Simulation summary

Calculations on RuPdNi2Ge4 in Pm (+0.5% biaxial strain in the (001) plane) with MACE-MPA-0 (machine-learned potential) yield a volume of 15 Å³ per atom.
With DFT-PBE, we obtain for Hf2VC3 in C2/m (-2% uniaxial strain along [010]) a volume of 11 Å³ per atom.
Experimentally, Na2CuF4 (P21/c) has a volume of 12.26 Å³/atom (diffraction). Calculations on Na2CuF4 in P21/c with CHGNet 0.3.0 (machine-learned potential) yield a volume of 13 Å³ per atom.
Calculations on Ga4SeS3 in P3m1 (+2.4% biaxial strain in the (0001) plane) with PBE+D3(BJ) yield a volume of 23 Å³ per atom.
With DFT (r2SCAN), we obtain for InAlO3 in Imma a volume of 10 Å³ per atom.
With DFT-PBE, we obtain for Sr₂CaTi₂O₇ in I4mm, No. 107 (+1.5% [001] uniaxial strain) a volume of 13 Å³ per atom.
With DFT-PBE, we obtain for ordered Ge₀.₅Si₀.₅C in P3m1, No. 156 a volume of 11 Å³ per atom.
With MACE-MPA-0 (machine-learned potential), we obtain for Hf₄NbC₅ in I4/mmm, No. 139 a volume of 12 Å³ per atom.
Calculations on In₆P₅As in Pm, No. 6 ((001)-plane biaxial strain: +1%) with GFN1-xTB (tight binding) yield a volume of 27 Å³ per atom.
With DFT-PBEsol, we obtain for Ga2NP in P3m1 (at 5 GPa) a volume of 15 Å³ per atom.
Experimentally, VN (Fm-3m) has a volume of 8.77 Å³/atom (diffraction). With DFT (r2SCAN), we obtain for rock-salt VN in Fm-3m a volume of 9 Å³ per atom.
With PET-OMat-S (machine-learned potential), we obtain for GaSbSTe2 in R3m a volume of 27 Å³ per atom.
With PET-OMat-S (machine-learned potential), we obtain for Zr₂AgCuSi₄ in P4̄m2, No. 115 (-0.5% [110] uniaxial strain) a volume of 16 Å³ per atom.
Calculations on ordered Mg₀.₂₅Zn₀.₇₅O in I4̄2m, No. 121 ((100)-plane biaxial strain: -3%) with DFT (r2SCAN) yield a volume of 12 Å³ per atom.
Calculations on CuMg₄As₃ in P6̄m2, No. 187 with revPBE yield a volume of 23 Å³ per atom.
Calculations on Co₂NiSi₆ in I4/mmm, No. 139 ((110)-plane biaxial strain: +0.8%) with PET-OMAD-S (machine-learned potential) yield a volume of 13 Å³ per atom.